DFT results

CdPdSm in P$\bar{6}$2m
functional: r2SCAN
cell volume per atom: 22.3 A^3/atom

WBiO$_4$Cl(001) in P4/nmm
functional: r2SCAN+rVV10
semilocal ionisation potential IP = E$_{vac}$ − E$_V$: 8.48 eV
semilocal electron affinity χ = E$_{vac}$ − E$_C$: 7.25 eV

CdO in Fm$\bar{3}$m
functional: PBE
cell volume per atom: 13.6 A^3/atom
experiment: volume 12.94 Å³/atom (diffraction)

WSeBr in F$\bar{4}$3m
functional: HSE06+D3
magnetization M: 0.00 Bohr magnetons per atom

Si$_{11}$N$_{12}$ in I$\bar{4}$3m
functional: r2SCAN
magnetization M: 0.00 Bohr magnetons per atom

GaSb–GaAs alloy (20% GaAs) doped with Zn to 10^19.7 cm⁻³ and grown at 550 °C at anion share 0.42
functional: VASP (PBEsol with hybrid band edges)
log10 of the hole concentration in cm⁻³: 19.70
acceptor level above the valence band maximum: 0.0130 eV
solute supersaturation Δμ: -0.122 eV

Fe5AlSi4 in Cmmm
functional: r2SCAN
enthalpy of formation: -0.29 eV atom⁻¹

EuSiF in R$\bar{3}$m
functional: r2SCAN
remark: the magnetic order is undecided
maximum magnetic moment on an individual atom: 6.66 μ_B
volume magnetization μ$_{0M}$: 0.00 T
absolute DOS spin polarization at E$_F$: 0.0 %
energy of the lowest non-ferromagnetic order relative to the ferromagnetic state: -2 meV per magnetic atom

hole polaron in corundum Ga$_2$O$_3$ strained by +1% and +3%
functional: our DFT code (PBEsol with a tuned U)
E$_{ST}$: 0.746 eV
hopping activation energy E$_a$: 0.498 eV
vertical trap depth: 2.59 eV

rock-salt LaP
functional: r2SCAN+rVV10
magnetization M: 0.00 Bohr magnetons per atom

10^17.8 cm⁻³ Ga-doped silicon grown at a temperature of 1200 °C
functional: our DFT code (r2SCAN)
log10 of the hole concentration in cm⁻³: 17.72
solute supersaturation Δμ: -1.09 eV

CaPt in Pm-3m, (111) surface
functional: PBE
surface energy σ: 0.86 J m-2

Al$_4$SrBa in Imm2
functional: r2SCAN
magnetization M: 0.00 Bohr magnetons per atom

0.6 µm of GaP, doped to 1e15 cm⁻³
functional: PBEsol
mixing energy relative to the binary end members: 0.0 meV atom⁻¹

H$_2$N-Si(NH)-O-Si-F dimer configuration at ε = +0.5%
functional: r2SCAN ΔSCF with a full core hole
Si 2p binding energy shift of the left atom: 1.64 eV
right-atom Si 2p core level shift: 1.99 eV

NaAc4AsTe4 in R-3m, (0001) surface
functional: r2SCAN
electron work function: 2.05 eV